Simulation summary

We ran r²SCAN on orthorhombic Mg2MnH7 (Pmmn, no. 59) and found that its volume is 7.2 Å^3/atom.
We ran r²SCAN on half-Heusler MnIrSb (F$\bar{4}$3m) and found that its volume is 19.1 Å^3/atom.
We ran GGA-PBE on intermetallic Sc$_{4}$Ni$_{5}$Ga$_{3}$ (Pm) and found that its volume is 15.5 Å^3/atom.
When intermetallic TiMn$_{2}$Au$_{2}$ (I4/mmm) is calculated with r²SCAN, the volume is 16.3 Å^3/atom.
We ran r2SCAN+rVV10 on AcPtSb (actinium platinum antimonide) (P6$_{3}$/mmc) and found that its volume is 27.0 Å^3/atom.
We ran r2SCAN+rVV10 on MgMn$_{2}$As$_{2}$ (magnesium manganese arsenide) (P4$_{2}$/nmc) and found that its volume is 21.4 Å^3/atom.
We ran r²SCAN on Lu2AuO2Br3 (P21/m) and found that its volume is 21.7 Å^3/atom.
When MgH4S2O9 (P21/c) is measured, the volume is 10.22 Å³/atom (diffraction). We ran r2SCAN+rVV10 on Mg(HSO4)2·H2O (C2/c) and found that its volume is 10.0 Å^3/atom.
When Li$_{5}$AgNb$_{4}$O$_{8}$ (lithium silver niobium oxide) (R$\bar{3}$m) is calculated with r²SCAN, the volume is 10.3 Å^3/atom.
We ran HSE on Na$_{2}$CuTaSe$_{4}$ (sodium copper tantalum selenide) (Pma2) and found that its volume is 36.3 Å^3/atom.
We ran HSEsol on K$_{2}$SeBr$_{2}$Cl$_{4}$ (I4/m) and found that its volume is 28.1 Å^3/atom.
When Ag$_{6}$ZrF$_{14}$ (silver zirconium fluoride) (C2/m) is calculated with r²SCAN, the volume is 15.8 Å^3/atom.
We ran r2SCAN+rVV10 on Co$_{4}$Mn$_{5}$S$_{8}$Cl$_{2}$ (P$\bar{4}$m2) and found that its volume is 20.2 Å^3/atom.
In the lab, Fe3Pt (Pm-3m) shows a volume of 14.49 Å³/atom (diffraction). We ran r²SCAN on Fe3Pt (Fm-3m) and found that its volume is 13.0 Å^3/atom.
We ran r²SCAN on Cs$_{2}$NaFe$_{3}$As$_{4}$ (cesium sodium iron arsenide) (Ibam) and found that its volume is 26.9 Å^3/atom.
When monoclinic Mg2MnWO6 (P2_1/c, no. 14) is calculated with r2SCAN+U, the volume is 10.7 Å^3/atom.
When LaIrPtGeSi (P4/nmm) is calculated with r²SCAN, the volume is 18.4 Å^3/atom.
When intermetallic Y$_{2}$Co$_{3}$ (Cmce) (spin polarization neglected) is calculated with r²SCAN, the volume is 16.9 Å^3/atom.
We ran r²SCAN on LiFe$_{2}$NbO$_{6}$ (lithium iron niobium oxide) (Fdd2) and found that its volume is 10.8 Å^3/atom.
Measurements on CsZn4P3 (P4/mmm) find a volume of 21.56 Å³/atom (200 K, diffraction). When tetragonal CsZn4P3 (P4/mmm, no. 123) is calculated with r2SCAN+rVV10, the volume is 21.0 Å^3/atom.
We ran GGA-PBE on Cs$_{4}$Rb$_{2}$Se$_{3}$ (cesium rubidium selenide) (P4$_{2}$/mnm) and found that its volume is 59.2 Å^3/atom.
We ran r²SCAN on intermetallic Y$_{5}$Ni$_{4}$ (Immm) and found that its volume is 21.6 Å^3/atom.
When Ba$_{3}$GaSnH$_{5}$ (barium gallium tin hydride) (R3m) is calculated with r²SCAN, the volume is 22.5 Å^3/atom.
Measurements on Li4PbO4 (Cmcm) find a volume of 10.99 Å³/atom (diffraction). When Li$_{4}$PbO$_{4}$ (lithium lead oxide) (C2/c) is calculated with r²SCAN, the volume is 10.3 Å^3/atom.
When CsCrWCl$_{6}$ (cesium chromium tungsten chloride) (C2) is calculated with r2SCAN+U, the volume is 32.4 Å^3/atom.
When Sr$_{4}$MnTe$_{5}$ (strontium manganese telluride) (R$\bar{3}$m) is calculated with r²SCAN, the volume is 36.9 Å^3/atom.
When CrBS$_{3}$ (R$\bar{3}$c) is calculated with r²SCAN, the volume is 16.2 Å^3/atom.
We ran DFT-LDA on intermetallic TiZn (P4/mmm) and found that its volume is 14.3 Å^3/atom.
When Hf7Ti5Sb4As2 (Amm2) is calculated with r²SCAN, the volume is 19.4 Å^3/atom.
We ran r²SCAN on intermetallic GdZrAu$_{2}$Ga$_{2}$ (P$\bar{6}$m2) and found that its volume is 19.8 Å^3/atom.
When Li$_{2}$ZnO$_{2}$ (lithium zinc oxide) (I$\bar{4}$) is calculated with r2SCANh, the volume is 9.6 Å^3/atom.
When TlCuSe (thallium copper selenide) (P4/nmm) is calculated with r2SCAN+rVV10, the volume is 22.3 Å^3/atom.